Calculated properties

C1b MnNiSb | AM05 | volume per atom: 16 A^3/atom [expt.: volume = 17.16 Å³/atom (diffraction)]
pyrite FeS₂ | BLYP | volume per atom: 14 A^3/atom [expt.: volume = 13.25 Å³/atom (295 K, diffraction)]
Bi2Mo3O12 (P21/c) | revPBE+D3 (remark: D3 may have made this false; it relaxed far from the starting structure; of the electrons alone, at long wavelengths) | refractive index n: 2.30 | double refraction: 0.129
Cs₃Sb₂Br₉ (P-3m1), geometry optimized at the r²SCAN+rVV10 level | G0W0 and the Wannier-Mott model, for the lowest exciton, which may be dark or indirect (remark: with the binding by the Wannier–Mott model) | theoretical optical band gap energy: 2.98 eV [expt.: band gap = 2.36 eV (trigonal)]
PbCuAsS3 (Pmn21) | r²SCAN+D3 | high-frequency dielectric constant: 8.78
Ca3Al2Si3O12 (Ia-3d) | vdW-DF2 | bulk modulus K: 150 GPa [expt.: bulk modulus = 168.4 GPa (grossular garnet, 298 K, adiabatic, Brillouin scattering)]
C15 ZrMo2 (Fd-3m) | revPBE+D3 | magnetization M: 0.0 μB/atom
Cu₃N (Pm-3m) | BEEF-vdW | length of lattice vector a: 3.862 Å [expt.: a = 3.8 Å (cubic)]
ZrIr (Pm-3m) | r²SCAN | enthalpy of formation: -0.9 eV per atom
Ni2MnGa (Fm-3m) | LAK | magnetization M: 1.4 μB/atom [expt.: saturation moment per atom = 1.04 μB]
delta-TiN | rVV10 | bulk modulus K: 271 GPa [expt.: bulk modulus = 288 GPa (rock salt (B1))]
YAuGe (P63mc) | HSE06+D3 | enthalpy of formation: -1.0 eV per atom
scheelite-type EuWO₄ | revPBE | enthalpy of formation: -2.5 eV per atom
rhombohedral Bi | GGA-PBE | length of lattice vector a: 4.581 Å | lattice constant c: 12.191 Å [expt.: a = 4.546, c = 11.86 Å (hex)]
rock-salt LiF | r²SCAN | enthalpy of formation: -3.2 eV per atom [expt.: formation enthalpy = -616 kJ/mol (298 K)]
LuNiSi3 (Cmmm) | B3LYP | Debye temperature TD: 456 K